First-principles data

Ti₅Mg in P-6m2, at 10 GPa; r2SCAN (remark: without LO-TO splitting); highest optical phonon frequency at Γ: 322 cm^-1
Zn₃BeTe₄ in P-43m, +1.5% biaxial strain in the (111) plane; PBEsol+D3(BJ) (remark: without LO-TO splitting); highest optical phonon frequency at Γ: 449 cm^-1
TiSiC2 in R3m, +2% biaxial strain in the (0001) plane; r2SCAN+D3(BJ) (remark: without LO-TO splitting); highest optical phonon frequency at Γ: 822 cm^-1
Sb4Se4TeS in P2/m; rVV10 (remark: without LO-TO splitting); highest optical phonon frequency at Γ: 190 cm^-1
Fe₂P₂O₇ in C2/m; CHGNet 0.3.0 (machine-learned potential) (remark: doubtful: it relaxed to a cell whose proportions differ from the given one's by over 8%; without LO-TO splitting); highest optical phonon frequency at Γ: 1008 cm^-1
Al₅Nb₃As in C2; r2SCAN (remark: without LO-TO splitting); highest optical phonon frequency at Γ: 365 cm^-1
Pd₂Ti in I4/mmm; N12 (remark: without LO-TO splitting); highest optical phonon frequency at Γ: 205 cm^-1
Cd₂SrO₃ in Immm; r2SCAN (remark: without LO-TO splitting); highest optical phonon frequency at Γ: 560 cm^-1
AlZn₃ in C2/m, -2% biaxial strain in the (010) plane; HSE06 (remark: without LO-TO splitting); highest optical phonon frequency at Γ: 294 cm^-1
TaNbCS2 in C2/m; r2SCAN+D3(BJ) (remark: without LO-TO splitting); highest optical phonon frequency at Γ: 616 cm^-1
ordered Hf₀.₅Zr₁.₅Pd in P4mm, at 2 GPa; SevenNet-0 (machine-learned potential) (remark: without LO-TO splitting); highest optical phonon frequency at Γ: 206 cm^-1
Cd₄Li₅ in P-3m1; PBEsol (remark: without LO-TO splitting); highest optical phonon frequency at Γ: 343 cm^-1
NaO in P63/mmc; PBEsol (remark: without LO-TO splitting); highest optical phonon frequency at Γ: 789 cm^-1 [experimental value: NaO (P-62m): highest zone-centre phonon 793 cm⁻¹ (powder, Raman spectroscopy)]
ordered Ta₀.₅Nb₀.₅Al₃ in P4/mmm; HISS (remark: without LO-TO splitting); highest optical phonon frequency at Γ: 372 cm^-1
GaIn₃N₂As₂ in Cm; PBEsol (remark: without LO-TO splitting); highest optical phonon frequency at Γ: 531 cm^-1
NbNi2 in Cmcm; r2SCAN (remark: without LO-TO splitting); highest optical phonon frequency at Γ: 246 cm^-1
ThSi2-type YSi₂, +0.5% biaxial strain in the (001) plane; PET-OMat-S (machine-learned potential) (remark: without LO-TO splitting); highest optical phonon frequency at Γ: 391 cm^-1
TaCsOI₃Br in P1; rVV10 (remark: without LO-TO splitting); highest optical phonon frequency at Γ: 472 cm^-1
CrW₂Si₂C₅ in P3m1, on the lattice of W2HfSi2C5; r2SCAN (remark: without LO-TO splitting); highest optical phonon frequency at Γ: 690 cm^-1
Ca₃PI₃ in Pm, on the lattice of Cd3PI3; r2SCAN (remark: without LO-TO splitting); highest optical phonon frequency at Γ: 332 cm^-1
Au₃Ru in Cmmm, on the lattice of RuRh3; r2SCAN (remark: without LO-TO splitting); highest optical phonon frequency at Γ: 290 cm^-1
PbS2 in Pnnm; PBEsol (remark: without LO-TO splitting); highest optical phonon frequency at Γ: 486 cm^-1
HfLiNO in Pmmn; PBEsol (remark: without LO-TO splitting); highest optical phonon frequency at Γ: 627 cm^-1
PtNb in Pmma, -1.6% uniaxial strain along [001]; HSE06 (remark: without LO-TO splitting); highest optical phonon frequency at Γ: 220 cm^-1
InSrRb₂ in P4/mmm; HISS+SOC (remark: without LO-TO splitting); highest optical phonon frequency at Γ: 71 cm^-1
HgLaKBr₆ in P312, at 1 GPa; HSE06 (remark: without LO-TO splitting); highest optical phonon frequency at Γ: 166 cm^-1
Si2CN4 in Aea2, +2.4% uniaxial strain along [100]; PBEsol (remark: without LO-TO splitting); highest optical phonon frequency at Γ: 2306 cm^-1
InAlO3 in R3m; PBEsol+D3(BJ) (remark: without LO-TO splitting); highest optical phonon frequency at Γ: 663 cm^-1
Al₅In₂Sb₄As₃ in R3m, at 1 GPa; HSE06 (remark: without LO-TO splitting); highest optical phonon frequency at Γ: 379 cm^-1
InAl4N5 in R-3m, at 8 GPa; PBEsol (remark: without LO-TO splitting); highest optical phonon frequency at Γ: 818 cm^-1
BaGeAs in P-6m2; PBEsol (remark: without LO-TO splitting); highest optical phonon frequency at Γ: 188 cm^-1
VP in Cmcm; PBEsol (remark: without LO-TO splitting); highest optical phonon frequency at Γ: 482 cm^-1